DFT results

Al2Ga4P3As3 (P1), -2% uniaxial strain along [010]; HSEsol; theoretical band gap 1.76 eV
wurtzite HgTe; PET-OMAD-S (machine-learned potential); shear modulus (VRH average) 9.97 GPa; VRH Young's modulus 27.48 GPa; C11 51.28 GPa; C12 35.64 GPa; C13 25.30 GPa; C33 64.72 GPa [measured: HgTe (F-43m): shear modulus 14.7 GPa, Young's modulus 39.4 GPa (290 K, Hill average from single-crystal stiffnesses)]
tetragonal InNaO (#123); PBE; electronic density of states near the Fermi level (within about 0.2 eV) 0.230 states/eV per atom
L10 PtZn (#123), +2% equibiaxial strain in (001); LDA; lowest optical phonon frequency at Γ (imaginary shown as negative) 170.6 cm⁻¹
trigonal ordered Mg0.5Zn0.5O (#156); rigid-ion Morse (force field); atomic volume 11.8 A^3/atom
trigonal TiSiC2 (#156); MACE-MPA-0 (machine-learned potential) (remark: without LO-TO splitting); maximum zone-center phonon frequency (no LO-TO splitting) 696 cm⁻¹
cubic KScTi2O6 (#225); MACE-MPA-0 (machine-learned potential); formation enthalpy -2.81 eV per atom
orthorhombic ordered Ge0.75Si0.25O2 (#65); PBE; atomic volume 9.4 A^3/atom
2H-GaAs; PBE; atomic volume 24.2 A^3/atom [measured: GaAs (F-43m): volume 22.59 Å³/atom (diffraction)]
rhombohedral SrMnC2O6 (#166); r2SCAN; largest atomic spin magnetic moment 4.560 μB
hexagonal ordered Ni2Ge0.75Si0.25 (#187); PBEsol; atomic volume 11.3 A^3/atom
tetragonal CsHgIBr2 (#123); PBE; C33 37.69 GPa; C44 5.64 GPa; polycrystalline Poisson's ratio ν (Hill average) 0.336; longitudinal acoustic velocity (polycrystalline average) 2.448 km/s; isotropic aggregate V_S 1.217 km/s; Debye temperature from elastic constants 119.4 K
tetragonal HfNbTi2O8 (#115); LAK; theoretical band gap 0.00 eV
tetragonal ordered PbHf0.5Ti0.5O3 (#123); r2SCAN; theoretical band gap 2.00 eV
tetragonal Hf2Pd (#139); optB88-vdW; atomic volume 19.5 A^3/atom [measured: volume 19.48 Å³/atom (diffraction)]
trigonal CaCd2P2 (#164), +1% equibiaxial strain in (0001); PBE+D3; electron band mass 0.11 m0